Computed values

Ni$_3$Cu$_3$Se$_8$ [R$\bar{3}$m]; HSE06; theoretical band-gap energy 0.00 eV
CdZn4Se5 [R3m]; GW (G₀W₀@r²SCAN); theoretical band-gap energy 2.16 eV [experiment: Cd0.2Zn0.8Se (alloy, zincblende, F-43m): band gap = 2.37 eV (film, 300 K, spectroscopic ellipsometry)]
La$_4$GeSeS$_2$ [P2/m]; HSE06; theoretical band-gap energy 0.00 eV
AlP [P4$_2$/mnm]; HSE06; theoretical band-gap energy 2.51 eV [experiment: AlP (F-43m): band gap = 2.5 eV (4 K, excitonic edge of the indirect gap)]